{"compound": "GeSi3", "space_group": "P2/m", "system": "(001) surface, 6.8 Å film, hydrogen-capped", "method": "PBEsol", "conduction band minimum below the vacuum level [eV]": 3.6}
{"compound": "Ga6SeS5", "system": "2D form", "method": "LDA", "remark": "doubtful", "conduction band minimum below the vacuum level [eV]": 3.7}
{"compound": "(11-20)-oriented AlGaInAs3 surface", "space_group": "P3m1, no. 156", "system": "4.1 Å film", "method": "HSEsol", "conduction band minimum below the vacuum level [eV]": 3.5}
{"compound": "(100)-oriented GaIn2As3 surface", "space_group": "Imm2, no. 44", "system": "4.3 Å film", "method": "PBE", "conduction band minimum below the vacuum level [eV]": 3.6}
{"compound": "(110)-oriented InScYN3 surface", "space_group": "I4mm, no. 107", "system": "4.7 Å film", "method": "r²SCAN", "conduction band minimum below the vacuum level [eV]": 2.7}
{"compound": "4H-SnS2", "space_group": "P63mc", "system": "sheet, 2 layers", "method": "PBE+D3(BJ)", "conduction band minimum below the vacuum level [eV]": 5.3, "experimental value": "SnS2 (P-3m1): electron affinity = 4.24 eV"}
{"compound": "ordered Sn0.25Ge0.75S", "system": "2D form", "method": "rSCAN", "remark": "doubtful: it relaxed to a cell whose proportions differ from the given one's by over 8%", "conduction band minimum below the vacuum level [eV]": 3.5}
{"compound": "(11-20)-oriented Zn3SSe2 surface", "space_group": "P3m1, no. 156", "system": "8.0 Å film", "method": "HSE06@PBE", "conduction band minimum below the vacuum level [eV]": 3.6}
{"compound": "Bi2Sb2Se3STe2", "space_group": "Pm, no. 6", "system": "2D form, 1 layer", "method": "PBE+D3", "remark": "doubtful", "conduction band minimum below the vacuum level [eV]": 4.6}
{"compound": "(11-20)-oriented ordered Cd0.5Hg0.5S surface", "space_group": "R3m, no. 160", "system": "8.3 Å film", "method": "HSE06@PBE", "conduction band minimum below the vacuum level [eV]": 4.4}
{"compound": "gallium(II) sulfide (GaS)", "system": "2D form", "method": "HSE06@PBE", "conduction band minimum below the vacuum level [eV]": 3.5}
{"compound": "(010)-oriented SnSrS3 surface", "space_group": "Pnma, no. 62", "system": "5.8 Å film", "method": "HSE06@PBE", "conduction band minimum below the vacuum level [eV]": 4.2}
{"compound": "Bi3SbAs2Se3Te6", "system": "2D form", "method": "PBEsol", "remark": "doubtful", "conduction band minimum below the vacuum level [eV]": 4.9}
{"compound": "(11-20)-oriented AlIn2P2As surface", "space_group": "P3m1, no. 156", "system": "4.2 Å film", "method": "PBE", "conduction band minimum below the vacuum level [eV]": 3.6}
{"compound": "(100)-oriented ordered Sn0.5Si0.5O2 surface", "space_group": "P2_1, no. 4", "system": "13.9 Å film", "method": "PBE+D3(BJ)", "conduction band minimum below the vacuum level [eV]": 5.5}
{"compound": "(100)-oriented BaClBr surface", "space_group": "P4/nmm, no. 129", "system": "7.4 Å film", "method": "rev-vdW-DF2", "conduction band minimum below the vacuum level [eV]": 2.7}
{"compound": "MgCdI4", "space_group": "C2/m", "system": "sheet, 1 layer", "method": "r²SCAN+D4", "conduction band minimum below the vacuum level [eV]": 3.8}
{"compound": "(100)-oriented PtK2H4 surface", "space_group": "I4/mmm, no. 139", "system": "8.5 Å film", "method": "HSE06@PBE", "conduction band minimum below the vacuum level [eV]": 2.1}
{"compound": "BiSbSeTe2", "system": "sheet", "method": "PBEsol", "conduction band minimum below the vacuum level [eV]": 4.5}
{"compound": "GeO2", "system": "(001) film, about 7 Å thick, with Hf for the outermost Ge", "method": "PBEsol", "conduction band minimum below the vacuum level [eV]": 2.4}
{"compound": "(11-20)-oriented wurtzite cadmium telluride surface", "system": "6.9 Å film", "method": "HSE06@PBE", "conduction band minimum below the vacuum level [eV]": 3.3, "experimental value": "CdTe (F-43m): electron affinity = 4.28 eV"}
{"compound": "(010)-oriented ZnHg2Te3 surface", "space_group": "Imm2, no. 44", "system": "20.6 Å film", "method": "PBE+D3", "conduction band minimum below the vacuum level [eV]": 4.3}
{"compound": "(110)-oriented cubic aluminum nitride surface", "space_group": "F-43m, no. 216", "system": "9.3 Å film", "method": "r²SCAN", "conduction band minimum below the vacuum level [eV]": 2.7, "experimental value": "AlN (phase not stated): electron affinity = 1.9 eV (clean surface, approximate)"}
{"compound": "AlInSSe", "system": "2D form", "method": "LDA", "remark": "doubtful", "conduction band minimum below the vacuum level [eV]": 3.8}